{"formula": "HfRhNiSn", "sg": "F-43m", "xc": "LDA", "atomic volume [Å^3/atom]": 15}
{"formula": "C1 Si1 Ti2", "sg": "P4/mmm", "case": "uniaxial [100] strain of -1%", "xc": "r2SCAN", "atomic volume [Å^3/atom]": 13}
{"formula": "boron nitride", "sg": "F-43m", "case": "uniaxial [001] strain of +1%", "expt.": "unstrained BN (F-43m): volume 5.91 Å³/atom (diffraction)", "xc": "PET-MAD-S 1.6 (machine-learned potential)", "atomic volume [Å^3/atom]": 6}
{"formula": "Cu4 S1 Se1 Te2", "sg": "P3m1", "xc": "MACE-MPA-0 (machine-learned potential)", "atomic volume [Å^3/atom]": 22}
{"formula": "Hf2 Mn1 Rh1", "sg": "P4/mmm", "xc": "PBEsol", "atomic volume [Å^3/atom]": 16}
{"formula": "B1 Hf1 Na1 O4", "sg": "I-4", "xc": "PBEsol", "atomic volume [Å^3/atom]": 14}
{"formula": "Al1 In1 Ti3 Zn1", "sg": "I4/mmm", "xc": "HSE12s", "atomic volume [Å^3/atom]": 17}
{"formula": "wurtzite aluminum nitride", "sg": "P63mc", "case": "biaxial ε_∥ = -1.6%, (11-20) plane", "expt.": "unstrained AlN (P63mc): volume 10.43 Å³/atom (diffraction)", "xc": "PET-OMAD-S (machine-learned potential)", "atomic volume [Å^3/atom]": 10}
{"formula": "Sn3Si5GeC3", "sg": "Cm", "case": "-1.5% biaxial strain in the (001) plane", "xc": "r2SCAN", "atomic volume [Å^3/atom]": 18}
{"formula": "Al2 Ga2 In3 P7", "sg": "I-4m2", "xc": "PBEsol", "atomic volume [Å^3/atom]": 22}
{"formula": "Al1 C1 Nb2", "sg": "R3m", "xc": "HSE06", "atomic volume [Å^3/atom]": 14}
{"formula": "Co1 Ni3 S4", "sg": "P-43m", "xc": "MACE-MPA-0 (machine-learned potential)", "atomic volume [Å^3/atom]": 16}
{"formula": "Mg3ZnS4", "sg": "Cmmm", "xc": "PBEsol", "atomic volume [Å^3/atom]": 17}
{"formula": "C4 Ge1 Nb1 Si4", "sg": "Cm", "xc": "HSE06", "atomic volume [Å^3/atom]": 13}
{"formula": "Mg2 S1 Te1", "sg": "P3m1", "xc": "vdW-DF3-opt2", "atomic volume [Å^3/atom]": 28}
{"formula": "In2 Ni3 Sn1", "sg": "P6/mmm", "xc": "AM05", "atomic volume [Å^3/atom]": 17}
{"formula": "Si1 Ta1 Zn2", "sg": "P4/mmm", "xc": "PBEsol", "atomic volume [Å^3/atom]": 14}
{"formula": "LaTi2PdRh", "sg": "I4mm", "xc": "LDA", "atomic volume [Å^3/atom]": 19}
{"formula": "Be1 H1 P1 Sr1", "sg": "P3m1", "xc": "LDA", "atomic volume [Å^3/atom]": 14}
{"formula": "Ca1 Co1 P2 Pd1", "sg": "F222", "xc": "PBEsol", "atomic volume [Å^3/atom]": 15}
{"formula": "Mo1 Re1 S6 Ti1", "sg": "Cm", "case": "external pressure of 4.5 GPa", "xc": "r²SCAN+rVV10", "atomic volume [Å^3/atom]": 17}
{"formula": "As3 Pd1 Zr2", "sg": "P-4m2", "xc": "PBEsol", "atomic volume [Å^3/atom]": 18}
{"formula": "Pt6 Sb1 Sn1", "sg": "Fm-3m", "xc": "mBEEF", "atomic volume [Å^3/atom]": 16}
{"formula": "dinickel phosphide", "sg": "I4/mcm", "case": "external pressure of 8 GPa", "expt.": "Ni2P (P-62m) at ambient pressure: volume 11.17 Å³/atom (diffraction)", "xc": "LDA", "atomic volume [Å^3/atom]": 10}